compound; symmetry; functional; remark; result; experiment
bismuth orthotantalate (BiTaO₄); P2/c, monoclinic; HSE; -; calculated energy gap 3.94 eV; BiTaO4 (phase not stated): band gap = 2.7 eV
Tl2MoO4; C2; r²SCAN+rVV10; -; magnetization M 0.00 μB/atom; -
Bi₂I₃LaTe₃; P31m, trigonal; HSE06 with spin-orbit coupling; -; "energy gap E_g from the HSE06 hybrid functional with spin–orbit interaction 1.37 eV; difference between the minimum direct gap and the fundamental gap (HSE06+SOC) 0.05 eV"; -
CO₅Pb₃; Pnma, orthorhombic; r²SCAN; -; atomic volume 16.3 Å³/atom; volume = 16.12 Å³/atom (diffraction)
BLiO₆Si₂; P2₁, monoclinic; r²SCAN; -; "calculated density 2.50 g/cm^3; E_compound − E_competing phases 33 meV atom⁻¹; cohesive energy per atom 6.23 eV per atom"; -
HgZnGeS4; I-4; r²SCAN; -; m_e* 0.25 m_0; -
Bi2MgI2; R-3m; rev-vdW-DF2; -; calculated energy gap 0.39 eV; -
bismuth scandium oxide (BiScO₃); R3m, rhombohedral; r²SCAN; -; "high-frequency dielectric constant 4.79; lowest zone-center optical phonon frequency 155 1/cm; highest zone-centre phonon wavenumber with the longitudinal-optical (LO) correction 671 1/cm; average frequency of the IR-active modes 237 1/cm"; -
C₂CaN₂O₂; C2/m, monoclinic; rev-vdW-DF2; -; formation enthalpy -1.18 eV per atom; -
CdInLiMg; F4̄3m, cubic; GGA-PBEsol; -; atomic volume 20.1 Å³/atom; -
Na2AgSn; F-43m; anisotropic Eliashberg theory in PBEsol; -; T_c obtained by solving the anisotropic Eliashberg equations 0.2 K; -
Rb2TeI2Cl4; I4/m; r²SCAN+rVV10; without LO-TO splitting; maximum zone-center phonon frequency (no LO-TO splitting) 263 1/cm; -